Calculated properties

Crystal; Space group; System; experimental value; Method; Remark; Result
Ba3NiGe2O8; P-3m1; gallium-on-germanium substitution, 1 in 4; -; BEEF-vdW; doubtful; calculated max. energy gap near EF 1.586 eV
GaSF; P3m1; atomically thin sheet, 2 layers; -; HSE06+D3(BJ); -; calculated smallest direct gap 1.210 eV
Si5CGe4; Cm; (010) surface, 3.7 Å film; -; HSE06 hybrid DFT; -; calculated energy band gap 1.26 eV
Pd2AuCu3; P4/mmm; iron-on-palladium substitution, 1 in 8; -; DFT (PBEsol); -; "electronic DOS in a window of about ±0.4 eV centered on the Fermi energy 0.464 states/eV per atom; spin polarization P close to the Fermi level -36.75 %; total spin moment ms of the cell 3.304 μ_B; maximum local spin moment 3.013 μ_B"
rock salt PuBi; -; -; ordered moment 0.5 μB (for Pu); DFT (PBEsol); -; "electronic DOS in a window of about ±0.4 eV centered on the Fermi energy 3.829 states/eV per atom; spin polarization P close to the Fermi level 92.66 %; maximum local spin moment 4.947 μ_B"
Ba6Mg6As5PH6; P31m; -; -; PBEsol+D3; doubtful: it includes the strain energy of another functional's geometry; alloy formation enthalpy from the P3m1 parent compounds BaMgAsH and BaMgPH 0.492 meV/atom
Fe5As; Cmmm; (010) surface, 11.8 Å film; -; PBEsol+DMFT; -; "largest long-lived d-shell local moment in the paramagnetic state 2.491 μ_B; largest instantaneous d-electron local moment 2.721 μ_B"
Ga5NP4; Imm2; (100) surface plane, 5.6 Å film; -; DFT (PBEsol); -; E_vac − E_VBM 5.34 eV
Ta2AgAl3; P63/mmc; -; -; EAM (force field); doubtful: it relaxed to a cell whose proportions differ from the given one's by over 8%; "Voigt–Reuss–Hill shear modulus 26.55 GPa; Young's modulus (Voigt–Reuss–Hill average) 74.41 GPa; second-order elastic constant C11 164.8 GPa; second-order elastic constant C12 102.8 GPa; second-order elastic constant C13 102.2 GPa; second-order elastic constant C33 186.9 GPa"
Pd3Cu3Sn2; Pmm2; -; -; TASK; -; electronic DOS in a window of about ±0.4 eV centered on the Fermi energy 0.323 states/eV per atom
ordered WSe1.5Te0.5; -; atomically thin sheet; -; HSE03; doubtful; E_vac − E_VBM 5.34 eV
β-AgAlO2; -; iron-on-aluminum substitution, 1 in 8; -; r2SCAN meta-GGA; -; "a-axis lattice constant 5.421 angstrom; b-axis lattice constant 6.982 angstrom; lattice parameter c 5.444 angstrom; mean distance between the dopant and its 4 nearest neighbours 1.874 angstrom; relative change in volume per atom 1.161 %"
InAlTe3; R3m; germanium-on-aluminum substitution, 1 in 7; -; r2SCAN+SOC; doubtful: it includes the strain energy of another functional's geometry; substitution energy 0.49 eV
WSeS; C2/m; -; -; r2SCAN+D3(BJ); -; cell volume per atom 19.3 Å3/atom
Y3Zn4Al7; C2/m; mercury-on-zinc substitution (9-fold site), 1 in 12; -; r2SCAN+SOC; -; electronic DOS in a window of about ±0.4 eV centered on the Fermi energy 0.340 states/eV per atom
Mg3CdZn2O6; C222; neutral missing zinc atom, 48-atom cell; -; optB88-vdW; -; "total spin moment ms of the cell 2 μ_B; maximum local spin moment 0.347 μ_B"